First-principles data

| Formula | Space group | System | experiment | Functional | Remark | Highest-frequency Γ mode without LO–TO splitting [cm⁻¹] |
|---|---|---|---|---|---|---|
| trigonal AsBGaN | No. 156 | - | - | MACE-MPA-0 (machine-learned potential) | without LO-TO splitting | 591 |
| cubic HfZn | No. 221 | - | - | r²SCAN | without LO-TO splitting | 167 |
| Nb2Si3C5 | R3m | - | - | MACE-MPA-0 (machine-learned potential) | without LO-TO splitting | 769 |
| cubic AgTi | No. 221 | - | - | PBE | without LO-TO splitting | 170 |
| cubic titanium nitride | No. 225 | with the lattice vectors of ZrN | - | PW91 | without LO-TO splitting | 250 |
| gamma-CuTi | - | - | - | LDA | without LO-TO splitting | 318 |
| xenotime yttrium phosphate | - | +6.75% [100]/[001] shear strain | unstrained YPO4 (I41/amd): highest zone-centre phonon 1058 cm⁻¹ (Raman) | PBEsol | without LO-TO splitting | 1045 |
| rhombohedral Al2AsSb | No. 160 | biaxially strained by -1.6% in the (0001) plane | - | PBE | without LO-TO splitting | 352 |
| tetragonal GeSi | No. 119 | biaxially strained by -0.8% in the (001) plane | Si0.5Ge0.5 (diamond-type random alloy, Fd-3m): highest zone-centre phonon 490 cm⁻¹ (film, 300 K, Raman scattering) | PET-OMAD-S (machine-learned potential) | without LO-TO splitting | 472 |
| trigonal Bi2O6Sr | No. 162 | - | - | BLYP | without LO-TO splitting | 499 |
| B2 CoGa | Pm-3m | - | - | PBEsol | without LO-TO splitting | 243 |
| Ag2Ga2TeSe3 | Fmm2 | - | - | r²SCAN | without LO-TO splitting | 256 |
| RuFe | Pm-3m | - | - | PBE | without LO-TO splitting | 189 |
| tetragonal HfS8Zr3 | No. 115 | - | - | LDA | without LO-TO splitting | 377 |
| marcasite-type ruthenium diantimonide | - | - | - | r²SCAN | without LO-TO splitting | 244 |
| TlGaPAs | Pmm2 | -0.75% biaxial strain in the (001) plane | - | PBEsol | without LO-TO splitting | 316 |
| orthorhombic titanium orthosilicate | No. 69 | - | - | SevenNet-0 (machine-learned potential) | without LO-TO splitting | 1117 |
| trigonal HgMnSeTe | No. 156 | - | - | MACE-MPA-0 (machine-learned potential) | without LO-TO splitting | 168 |
| orthorhombic HfMgO6SrZr | No. 25 | - | - | SevenNet-0+D3(BJ) (machine-learned potential) | without LO-TO splitting | 809 |
| cubic hafnium oxide | - | - | HfO2 (P21/c): highest zone-centre phonon 773 cm⁻¹ (Raman scattering) | PBE | without LO-TO splitting | 575 |
| trigonal platinum disulfide | No. 164 | uniaxial [1-100] strain of +3% | PtS2 (P-3m1): highest zone-centre phonon 343 cm⁻¹ (film, Raman) | MACE-MPA-0+D3(BJ) (machine-learned potential) | doubtful: it relaxed to a cell whose proportions differ from the given one's by over 8%; without LO-TO splitting | 320 |
| hexagonal lutetium | No. 194 | - | - | PBEsol | without LO-TO splitting | 126 |
| TaWN | P3m1 | - | - | PET-OMAD-S (machine-learned potential) | without LO-TO splitting | 561 |
| orthorhombic ReTi | No. 65 | - | - | LDA | without LO-TO splitting | 282 |
| β-lead dioxide | No. 136 | - | highest zone-centre phonon 653 cm⁻¹ (Raman) | PET-MAD-S 1.6 (machine-learned potential) | without LO-TO splitting | 637 |
| cubic Ru2TaTi | No. 225 | at 12 GPa | - | PBE | without LO-TO splitting | 233 |
| cubic magnesium plumbide | No. 225 | - | - | MACE-MPA-0 (machine-learned potential) | without LO-TO splitting | 188 |
| orthorhombic NbO8Ti2Zr | No. 25 | - | - | MACE-MPA-0 (machine-learned potential) | without LO-TO splitting | 667 |
| hcp Ir | P63/mmc | - | - | PBE | without LO-TO splitting | 195 |
| tetragonal Ge4Si3Sn | No. 115 | - | - | r²SCAN | without LO-TO splitting | 398 |
| orthorhombic BaO9Sr2Zr3 | No. 65 | - | - | MACE-MPA-0 (machine-learned potential) | without LO-TO splitting | 781 |
| monoclinic CaCdO6Si2 | No. 15 | - | - | PBEsol | without LO-TO splitting | 1036 |